Computed values

zirconium silicon sulfide (ZrSiS) (P4/nmm)
functional: HSE06+D3
length of lattice vector a: 3.497 Å
cell parameter along the c axis: 7.919 Å
experimental value: a = 3.544 Å (tetragonal)

TlAgTe2 (thallium silver telluride) (I-4m2)
functional: DFT-PBE
formation energy per atom: -0.03 eV per atom
experimental value: formation enthalpy -71.51 kJ/mol (298 K, EMF)

rock-salt BaTe (Fm-3m)
functional: LAK
length of lattice vector a: 7.154 Å
experimental value: a = 7 Å (cF8)

Nb2CAs MAX phase
functional: DFT (LDA)
polycrystalline shear modulus G: 133 GPa
polycrystalline Young's modulus E: 336 GPa
isotropic Poisson's ratio: 0.260
second-order elastic constant C11: 368 GPa
second-order elastic constant C12: 124 GPa
second-order elastic constant C13: 188 GPa

cubic aluminium antimonide
functional: r2SCAN+D3
P-wave velocity: 4.88 km s⁻¹
transverse elastic wave velocity: 2.78 km s⁻¹
Debye characteristic temperature: 297 K
experimental value: longitudinal speed of sound 4.91 km/s, transverse speed of sound 2.84 km/s, Debye temperature 292 K (zincblende, 300 K)

tungsten(IV) chloride (WCl4) (C2/m)
functional: rVV10
net spin moment: 0.00 μB/atom

indium trifluoride (InF3) (R-3c)
functional: r2SCAN+rVV10
length of lattice vector a: 5.126 Å
cell parameter along the c axis: 14.723 Å
experimental value: a = 5.419, c = 14.43 Å (VF3 type)

Ag7AsS6 (P213)
functional: HSE06+D3
formation energy per atom: -0.13 eV per atom
experimental value: formation enthalpy -201 kJ/mol, or -0.149 eV per atom (by electromotive force measurements)

spinel tritin tetranitride (Fd-3m)
functional: DFT-HSE06
length of lattice vector a: 8.999 Å
experimental value: a = 9.037 Å (powder, neutron diffraction)

alpha-elemental tin (Fd-3m)
functional: AM05
polycrystalline shear modulus G: 23.0 GPa
polycrystalline Young's modulus E: 57.8 GPa
isotropic Poisson's ratio: 0.257
second-order elastic constant C11: 61.3 GPa
second-order elastic constant C12: 29.0 GPa
second-order elastic constant C13: 29.0 GPa
experimental value: C11 69 GPa (gray tin, 300 K), C12 29.3 GPa (gray tin, 300 K); Sn (tetragonal, I41/amd): Young's modulus 54.3 GPa (polycrystal); Sn (β (tetragonal), I41/amd): shear modulus 20.6 GPa; Sn (β (white), I41/amd): Poisson's ratio 0.332

chalcopyrite manganese germanium diarsenide
functional: revPBE
remark: in its own antiferromagnetic order
net spin moment: 0.00 μB/atom

Nb4AlC3 (niobium aluminum carbide) (P63/mmc)
functional: HSE06+D3
formation energy per atom: -0.71 eV per atom

tetragonal dimolybdenum nitride
functional: PBE+D3
bulk modulus B0: 317 GPa
experimental value: Mo2N (phase not stated): bulk modulus 301 GPa

Lu5Si3 (lutetium silicide) (P63/mcm)
functional: MACE-MPA-0 (a learned potential that was trained on PBE), at its own relaxed structure and not DFT's
formation energy per atom: -0.71 eV per atom

defect chalcopyrite cadmium indium telluride
functional: B3LYP
calculated band gap: 1.79 eV
experimental value: band gap 1.15 eV (293 K, indirect, unpolarized, optical absorption)

vacancy-ordered double perovskite cesium hexabromotellurate(IV)
functional: revPBE+D3
calculated band gap: 2.07 eV
experimental value: optical gap 2.68 eV (powder, UV-visible absorption)

chromic sulphate (Cr2(SO4)3) (R-3)
functional: vdW-DF3-opt2
atomic volume: 12.3 Å³ per atom
experimental value: volume 12.30 Å³/atom (diffraction)

wurtzite InN (P63mc)
functional: optB88-vdW
formation energy per atom: -0.02 eV per atom
experimental value: formation enthalpy -4.2 kcal/mol (298 K)

vacancy-ordered double perovskite cesium hexaiodotellurate(IV)
functional: r2SCANh
length of lattice vector a: 11.863 Å
experimental value: a = 11.709 Å (300 K, time-of-flight neutron powder diffraction)

Tl2Ba2CaCu2O8 (I4/mmm)
functional: r2SCAN+U, corrected for spin-orbit coupling
formation energy per atom: -1.76 eV per atom

Co3Al2Si3O12 garnet
functional: r2SCAN+D3
remark: D3 may have made this false
bulk modulus B0: 193 GPa

jadarite NaLiHSiB3O8
functional: DFT-r2SCAN
cohesive energy E_coh: 5.88 eV per atom

post-perovskite CaPtO3
functional: MS2
second-order elastic constant C33: 326 GPa
second-order elastic constant C44: 69.0 GPa
second-order elastic constant C66: 89.7 GPa

Li2In2GeS6 (Cc)
functional: rVV10
formation energy per atom: -0.80 eV per atom

Ca2Ge (Pnma)
functional: DFT-PBE
calculated minimum direct band gap: 0.31 eV

tetragonal zirconium(IV) oxide
functional: r2SCANh
calculated band gap: 5.51 eV
experimental value: band gap 5.8 eV (tetragonal)

chromium monoarsenide (CrAs) (Pnma)
functional: AM05
m_spin(Cr): 0.97 μ_B
m_spin(As): 0.02 μ_B
experimental value: ordered moment 1.7 μB (orthorhombic MnP-type, powder, for Cr, neutron diffraction)

scheelite-type BaWO4 (I41/a)
functional: PBE0
remark: without LO-TO splitting
highest optical phonon frequency at Γ: 959 cm⁻¹
experimental value: highest zone-centre phonon 926 cm⁻¹ (scheelite, single crystal, 300 K, Raman scattering)

C15 HfZn2
functional: HSEsol
atomic volume: 16.0 Å³ per atom
experimental value: volume 16.34 Å³/atom (diffraction)

CsCu2I3 (cesium copper iodide) (Cmcm)
functional: r2SCAN+D4
length of lattice vector a: 10.129 Å
lattice constant b: 13.216 Å
cell parameter along the c axis: 6.218 Å
experimental value: a = 10.548, b = 13.172, c = 6.097 Å (diffraction, on the paper's own axes)

η-TiNi3 (P63/mmc)
functional: PBE+D3
atomic volume: 11.3 Å³ per atom
experimental value: volume 11.67 Å³/atom (diffraction)

Ba3GeS5 (Pnma)
functional: r2SCAN+D3
atomic volume: 27.4 Å³ per atom
experimental value: volume 27.49 Å³/atom (296 K, diffraction)